Calculated properties

[PBEsol] Cr2LiNaF8 (Immm, orthorhombic): lattice parameter a = 6.054 Å, b-axis lattice constant = 6.562 Å, unit-cell edge length c = 7.149 Å
[r2SCAN] V2Ta Laves phase (Fd-3m, cubic), substitutional Sn on the Ta site, 1 of 8 replaced: lattice parameter a = 7.118 Å, avg. dopant–NN distance (16 neighbors) = 3.030 Å, change in average atomic volume = 0.695 %
[PBE] Co2VTiSi2 (P2_1/m, monoclinic): lattice parameter a = 6.033 Å, b-axis lattice constant = 3.647 Å, unit-cell edge length c = 6.865 Å, density ρ = 5.999 g/cc, average nearest-neighbor distance = 2.366 Å, β (conventional cell) = 90.74 degrees
[PBE] GeSi5N8 (Pm), O substituting for N (site 8 of 8), 1 in 16: lattice parameter a = 7.738 Å, b-axis lattice constant = 2.968 Å, unit-cell edge length c = 7.789 Å, avg. dopant–NN distance (3 neighbors) = 1.822 Å, change in average atomic volume = 1.341 %
[PBEsol] Li4NF (I41/a): lattice parameter a = 4.836 Å, unit-cell edge length c = 9.843 Å
[PBE] RhF3 (R-3c, rhombohedral): lattice parameter a = 4.998 Å, unit-cell edge length c = 13.77 Å [measured: a = 4.875, c = 13.58 Å (VF3 type)]
[PBEsol] In2NAs (P3m1), C substituting for N, 1 in 9: lattice parameter a = 3.841 Å, unit-cell edge length c = 6.628 Å, avg. dopant–NN distance (4 neighbors) = 2.233 Å, change in average atomic volume = -0.239 %
[PBE] GeSi4C5 (I-4m2, tetragonal): lattice parameter a = 3.129 Å, unit-cell edge length c = 22.11 Å, density ρ = 3.759 g/cc, average nearest-neighbor distance = 1.908 Å, average nearest-neighbor distance around Ge (CN = 4) = 1.969 Å
[r2SCAN] Ir2TiWO8 (Immm, orthorhombic): lattice parameter a = 6.154 Å, b-axis lattice constant = 6.462 Å, unit-cell edge length c = 6.533 Å
[PBE+D3(BJ)] MoWTe4 (P2_1/m, monoclinic), substitutional P on the Te site (site 4 of 4), 6.25% P-doped: lattice parameter a = 6.288 Å, b-axis lattice constant = 3.468 Å, unit-cell edge length c = 13.35 Å, avg. dopant–NN distance (3 neighbors) = 2.435 Å, change in average atomic volume = -1.017 %
[PBEsol] MoPO5 (P4/n, tetragonal): lattice parameter a = 6.221 Å, unit-cell edge length c = 4.192 Å [measured: a = 6.177, c = 4.293 Å]
[r2SCAN] gamma-Si3N4 (Fd-3m), C substituting for N, 3.12% C: lattice parameter a = 7.746 Å, avg. dopant–NN distance (4 neighbors) = 1.890 Å, change in average atomic volume = 0.626 %
[PBEsol] Al2GaInO6 (R3, rhombohedral): lattice parameter a = 5.035 Å, unit-cell edge length c = 13.43 Å, density ρ = 5.654 g/cc, average nearest-neighbor distance = 1.922 Å, average nearest-neighbor distance around Al (CN = 6) = 1.942 Å
[r2SCAN] AlInN2 (R3m, rhombohedral), substitutional Si on the In site, 1 of 7 replaced: lattice parameter a = 3.269 Å, unit-cell edge length c = 16.20 Å, avg. dopant–NN distance (4 neighbors) = 1.771 Å, change in average atomic volume = -3.340 %
[PBEsol] VGe3 (Pm-3n, cubic), substitutional Si on the Ge site, 8.33% Si-doped: lattice parameter a = 4.995 Å, avg. dopant–NN distance (14 neighbors) = 2.880 Å, change in average atomic volume = -1.444 %
[PBE] MgSiO3 (R3c): lattice parameter a = 4.891 Å, unit-cell edge length c = 12.61 Å, density ρ = 3.829 g/cc, average nearest-neighbor distance = 1.826 Å, minimum atomic pair distance r_min = 1.778 Å [measured: MgSiO3 (orthoenstatite, Pbca): density 3.209 g/cm³]
[PBEsol] Ni3Co3MoTa (Amm2, orthorhombic): lattice parameter a = 4.095 Å, b-axis lattice constant = 5.080 Å, unit-cell edge length c = 8.805 Å
[LDA] Al2Ga2InP5 (Imm2, orthorhombic), substitutional Si on the Al site (site 2 of 2), 25% Si-doped: lattice parameter a = 3.903 Å, b-axis lattice constant = 3.869 Å, unit-cell edge length c = 27.18 Å, avg. dopant–NN distance (4 neighbors) = 2.281 Å, change in average atomic volume = -1.400 %
[r2SCAN] Hg2Cd2SeTe3 (R3m, rhombohedral), substitutional Al on the Hg site (next to 4 Te), 1 of 8 replaced: lattice parameter a = 4.585 Å, unit-cell edge length c = 44.45 Å, avg. dopant–NN distance (4 neighbors) = 2.673 Å, change in average atomic volume = -0.350 %
[PBE+D3(BJ)] Bi2Sb2S3Te3 (Cm, monoclinic): lattice parameter a = 7.164 Å, b-axis lattice constant = 4.135 Å, unit-cell edge length c = 19.21 Å, density ρ = 6.710 g/cc, average nearest-neighbor distance = 2.909 Å, average nearest-neighbor distance around S (CN = 3) = 2.870 Å
[PBE] orthorhombic CaF2: lattice parameter a = 6.013 Å, b-axis lattice constant = 3.645 Å, unit-cell edge length c = 7.082 Å [measured: a = 6.018, b = 3.614, c = 7.023 Å (single crystal, single-crystal X-ray diffraction, on the paper's own axes)]
[PBE+D3(BJ)] GeSe2 (Ibam, orthorhombic): lattice parameter a = 6.058 Å, b-axis lattice constant = 9.089 Å, unit-cell edge length c = 6.138 Å, density ρ = 4.532 g/cc, average nearest-neighbor distance = 2.393 Å, average nearest-neighbor distance around Ge (CN = 4) = 2.393 Å [measured: GeSe2 (orthorhombic): density 4.345 g/cm³]
[PBE] barringerite (Fe2P), substitutional As on the P site (site 2 of 2), 1 of 9 replaced: lattice parameter a = 5.810 Å, unit-cell edge length c = 3.473 Å, avg. dopant–NN distance (9 neighbors) = 2.381 Å, change in average atomic volume = 1.556 %
[PBE] CdZn5S6 (P3m1), In substituting for Zn (site 3 of 5), 1 in 15: lattice parameter a = 3.935 Å, unit-cell edge length c = 19.40 Å, avg. dopant–NN distance (4 neighbors) = 2.647 Å, change in average atomic volume = 2.500 %